First-principles data

Task: estimate the DFT (r2SCAN) result for Li<sub>2</sub>HPO<sub>4</sub> in Pnma, orthorhombic.
Answer: heat of formation -2.24 eV/atom

Task: estimate the DFT (r2SCAN) result for cubic antiperovskite Ca<sub>3</sub>PN.
Answer: volume per atom 20.8 Å3/atom
Experiment gives it a volume of 21.16 Å³/atom (diffraction).

Task: estimate the DFT (r2SCAN) result for YMgPd in P-62m, hexagonal.
Answer: hyperbolic window width ΔE 0.00 eV, chroma C* 15, lightness L* 82, red–green coordinate a* -4, b* 14 and smallest eigenvalue of the plasma frequency tensor 2.82 eV

Task: estimate the PET-OMAD, anharmonic (SCPH), static frequency at 300 K, on a structure that the potential relaxed and DFT didn't result for CdGa<sub>2</sub>O<sub>4</sub> in Fd-3m, cubic (temperature: 300).
Answer: static ω(Γ) of the lowest optical branch at T = 300 K (SCPH, MLIP) 123 cm^-1

Q: What does DFT (r2SCAN) give for LiLa<sub>2</sub>SbO<sub>6</sub> in R-3, rhombohedral?
A: The heat of formation is -2.85 eV/atom.

Task: estimate the perturbation theory (r2SCAN) result for BeICl in I212121 (temperature: 300, bands: hse06, carriers: holes, doping: 19).
Answer: electronic relative permittivity ε<sub>el</sub> provided to AMSET 3.3

Task: estimate the DFT (r2SCAN) result for LaAuAl<sub>3</sub> in I4mm, tetragonal.
Answer: maximum phonon frequency ω<sub>max</sub> at the Gamma point (no NAC) 342 cm^-1, lowest optical phonon frequency 83 cm^-1 and in-phase vibration frequency of La and its periodic replicas 102 cm^-1

Task: estimate the r2SCAN+rVV10 result for AgBiCdF<sub>6</sub> in P-6, hexagonal.
Answer: mass density 7.80 g cm⁻³, decomposition energy (negative if stable) -8 meV atom⁻¹ and cohesion energy 3.68 eV/atom